Q: What does r2SCAN give for Rh3 Y2 Zr2 (R3̄m) ((0001) in-plane biaxial strain of +0.5%)?
A: The unit-cell parameter a is 4.619 Å, the unit-cell edge length c is 24.30 Å, the calculated density is 7.421 g/cc, the mean distance to the closest neighbouring atom is 2.829 Å, the shortest Rh–X distance (X in the first shell) is 2.769 Å and the largest Rh–ligand distance in the first coordination shell is 3.326 Å.

Task: estimate the PBEsol result for MgSnF₆ (magnesium hexafluorostannate) (P312).
Answer: cell volume per atom 12.6 Å^3/atom

Q: What does HSE06 give for Se4 Sn1 Ta2 (C2/m) (remark: doubtful: it includes the strain energy of another functional's geometry)?
A: The heat of formation is -0.73 eV/atom.

Task: estimate the PET-OMat-S (machine-learned potential) result for Fe1 Mn1 Ni1 Pd1 (Pmmm).
Answer: cell volume per atom 13.0 Å^3/atom

Q: What does r2SCAN-L give for Au1 Rh8 (I4/mmm) ((001) in-plane biaxial strain of -3%)?
A: The average DOS within approximately ±0.2 eV of the Fermi level is 1.585 states/eV per atom.

Task: estimate the PET-OMat-S (machine-learned potential) result for Ta2SiGe (Pmc21).
Answer: Hill-averaged shear modulus G_H 67.04 GPa, Hill-averaged Young's modulus 179.6 GPa, isotropic Poisson ratio (VRH) 0.339, polycrystalline P-wave velocity 4.813 km/s, polycrystalline transverse sound velocity 2.373 km/s and Debye temperature Θ_D from the average sound velocity 313.9 K

Task: estimate the HSE12 result for N1 Pu1 Te1 (P4/nmm) ((001) in-plane biaxial strain of +1%).
Answer: calculated bandgap energy 0.00 eV

Task: estimate the PET-OMat-S (machine-learned potential) result for alpha-diplatinum silicide (-1% [110] uniaxial strain).
Answer: cell volume per atom 15.7 Å^3/atom
Experimentally, unstrained Pt2Si (I4/mmm) has a volume of 15.49 Å³/atom (diffraction).

Task: estimate the r2SCAN0 result for O6 Si2 Ti1 (C222) (at a pressure of 5 GPa).
Answer: calculated direct gap E_g,dir 7.414 eV

Task: estimate the HSE06 result for Cd1 F4 Sr1 (Cmcm).
Answer: calculated bandgap energy 5.60 eV

Q: What does GW (G0W0 from r2SCAN) give for O8 Sb2 Sr3 (R3̄m)?
A: The calculated direct gap E_g,dir is 5.100 eV.

Task: estimate the PBEsol+DMFT result for Ag1 Co1 Ni1 Sb4 (C2/m) ((010) in-plane biaxial strain of -1%).
Answer: calculated bandgap energy 0.00 eV

Q: What does HSE06 give for Ga1 Mg1 Pt1 (P6₃/mmc) (remark: doubtful: it includes the strain energy of another functional's geometry)?
A: The heat of formation is -0.79 eV/atom.

Q: What does PET-OMat-S (machine-learned potential) give for Al8 Cu3 Ni1 Ru4 (Amm2) ((010) in-plane biaxial strain of +0.5%)?
A: The cell volume per atom is 13.4 Å^3/atom.

Task: estimate the SevenNet-0 (machine-learned potential) result for Mn3 Se4 (Fd3̄m) (cell parameters taken from Ni₃Se₄).
Answer: Hill-averaged shear modulus G_H 25.61 GPa, Hill-averaged Young's modulus 68.77 GPa, elastic stiffness constant C11 112.1 GPa, elastic stiffness constant C12 53.02 GPa, elastic stiffness constant C44 23.29 GPa and isotropic Poisson ratio (VRH) 0.342

Task: estimate the HSE06 result for Ca1 Fe1 Ra1 S6 Sr1 (F4̄3m) (alternating spin-up and spin-down (001) planes).
Answer: largest single-site spin moment (m_max) 3.001 μ_B

Q: What does GFN1-xTB (tight binding) give for Al5 B2 P7 (R3m)?
A: The cell volume per atom is 18.8 Å^3/atom.

Task: estimate the optB88-vdW result for V2CoNiSi2 (P-4m2).
Answer: average DOS within approximately ±0.2 eV of the Fermi level 1.069 states/eV per atom and largest single-site spin moment (m_max) 0.287 μ_B

Task: estimate the PBEsol result for Au2 Ge1 O4 Sr1 (I222).
Answer: median energy of optical excitations 5.027 eV

Task: estimate the PBEsol result for Ag2 Hg5 V1 (I4/mmm).
Answer: net magnetic moment μ 0.36 μB/atom

Q: What does PBEsol+D3(BJ) give for D03 Cu₃Sn (at a pressure of 16 GPa)?
A: The average DOS within approximately ±0.2 eV of the Fermi level is 0.188 states/eV per atom and the average electron speed at the Fermi level is 13.46 10⁵ m/s.

Q: What does rev-vdW-DF2 give for Hf3PtSe8 (P-1) (P-1 order)?
A: The energy relative to the C2/m ordering is 24.50 meV per atom.

Q: What does SOGGA11 give for Ge4 Ir2 Ni1 Pt1 (Pm)?
A: The cell volume per atom is 15.8 Å^3/atom.

Task: estimate the LDA result for CS₂ (carbon disulphide) (Pnma) (remark: without LO-TO splitting).
Answer: top zone-centre optical mode 1543 cm-1
As measured, CS2 (Cmce) has a highest zone-centre phonon of 1530 cm⁻¹ (ATR infrared).